{"formula": "AlGa2N3", "sg": "Imm2, #44", "case": "+2% uniaxial deformation along [010], cell otherwise fixed", "xc": "GGA-PBEsol", "ε(0)": 10}
{"formula": "InSc2YN4", "sg": "I-4m2, #119", "xc": "r2SCAN+D3(BJ)", "remark": "doubtful", "ε(0)": 60}
{"formula": "In2Si2O7", "sg": "C2/m", "case": "at 3 GPa", "xc": "GGA-PBEsol", "ε(0)": 9}
{"formula": "GaAl2N3", "sg": "Cmc21", "xc": "GGA-PBEsol", "ε(0)": 9}
{"formula": "Sb2S3", "sg": "C2/m, #12", "case": "under biaxial strain of -3% in the (001) plane", "xc": "PBE+D3(BJ)", "remark": "doubtful", "ε(0)": 39, "measured": "unstrained Sb2S3 (stibnite, Pnma): static permittivity = 180 (along c, 298 K, eps33, at 1 kHz)"}
{"formula": "ordered CuGa0.5In0.5O2", "sg": "P-3m1, #164", "xc": "GGA-PBEsol", "remark": "doubtful", "ε(0)": 10}
{"formula": "ordered Sc0.25In0.25Al0.5N", "sg": "P3m1, #156", "case": "pressurized to 1.5 GPa", "xc": "GGA-PBEsol", "ε(0)": 11}
{"formula": "ordered AlAs0.75Sb0.25", "sg": "Cm, #8", "xc": "GGA-PBEsol", "remark": "doubtful", "ε(0)": 12}
{"formula": "AlLuO3", "sg": "R3c, #161", "xc": "GGA-PBEsol", "ε(0)": 19, "measured": "AlLuO3 (hexagonal): static permittivity = 10 (film, accumulation capacitance)"}
{"formula": "ordered In0.25Ga0.5Al0.25P", "sg": "P-4m2, #115", "case": "under uniaxial strain of +1.5% in the [001] direction", "xc": "GGA-PBEsol", "ε(0)": 13}
{"formula": "ordered MgSe0.25Te0.75", "sg": "P3m1, #156", "case": "under biaxial strain of -1% in the (0001) plane", "xc": "GGA-PBE", "ε(0)": 8}
{"formula": "Hf2N2O", "sg": "Cmc21, #36", "xc": "GGA-PBE", "ε(0)": 7}
{"formula": "cubic La2O3", "sg": "Ia-3", "case": "+0.8% biaxial strain in the (111) plane", "xc": "r²SCAN", "ε(0)": 18, "measured": "La2O3 (Ia-3): static permittivity = 17 (film, electrical measurement)"}
{"formula": "B3 MgS", "xc": "GGA-PBEsol", "ε(0)": 7, "measured": "MgS (rock salt, Fm-3m): static permittivity = 11"}
{"formula": "anatase TiO2", "sg": "I41/amd", "xc": "GGA-PBEsol", "ε(0)": 48, "measured": "static permittivity = 30 (anatase)"}
{"formula": "WMoS4", "sg": "P-6m2", "case": "+0.75% biaxial strain in the (0001) plane", "xc": "PBE+D3(BJ)", "ε(0)": 12}
{"formula": "WS2", "sg": "P63/mmc, #194", "case": "under uniaxial strain of +0.75% in the [1-100] direction", "xc": "PBE+D3(BJ)", "ε(0)": 12}
{"formula": "NaCl-type MgSe", "case": "under biaxial strain of +2.4% in the (111) plane", "xc": "GGA-PBEsol", "ε(0)": 20}
{"formula": "fluorite CdF2", "sg": "Fm-3m", "xc": "r²SCAN", "ε(0)": 8, "measured": "static permittivity = 8.33 (300 K, 100 kHz to 10 MHz)"}
{"formula": "SrO", "sg": "P63/mmc", "case": "on the lattice of BaO", "xc": "GGA-PBEsol", "ε(0)": 64, "measured": "unstrained SrO (NaCl type, Fm-3m): static permittivity = 13.2"}
{"formula": "InAlAs2", "sg": "Pmn21", "case": "on the lattice of GaAlAs2", "xc": "GGA-PBE", "remark": "doubtful", "ε(0)": 13}
{"formula": "ZrO2", "sg": "P42/nmc, #137", "xc": "GGA-PBE", "ε(0)": 93, "measured": "static permittivity = 26 (tetragonal, ceramic, 298 K, at 100 kHz)"}
{"formula": "K2NiF4-type SnBa2O4", "case": "under biaxial strain of -3% in the (110) plane", "xc": "GGA-PBEsol", "ε(0)": 19}
{"formula": "AlNaCs2Cl6", "sg": "Fm-3m, #225", "xc": "GGA-PBEsol", "ε(0)": 7}